Calculated properties

Within r2SCAN+D3(BJ)-ATM, BiCaS₂F (No. 129) is found to have a cell volume per atom of 21.3 Å³/atom.

Within rigid-ion Morse (force field), SnAl₂O₅ (No. 63) is found to have a cell volume per atom of 10.8 Å³/atom.

Within PBE, NaInSi2O6 (C2/c) is found to have a cell volume per atom of 12.1 Å³/atom. Measurements on it find a volume of 11.59 Å³/atom (diffraction).

1T-TiSSe was studied in LDA, where its cell volume per atom equals 18.6 Å³/atom.

GaS (No. 166) was studied in SevenNet-l3i5+D3(BJ) (machine-learned potential), where its cell volume per atom equals 21.5 Å³/atom. Experimentally, GaS (P63/mmc) has a volume of 21.57 Å³/atom (diffraction).

VCu₃SeS₃ (No. 160) was studied in PBE, where its cell volume per atom equals 20.6 Å³/atom.

Within MACE-MPA-0 (machine-learned potential), GeSi₂C₂Sn (No. 156) is found to have a cell volume per atom of 15.8 Å³/atom.

ZnMg₃Ge₂Si₂N₈ (No. 1) was studied in PBE, where its cell volume per atom equals 11.4 Å³/atom.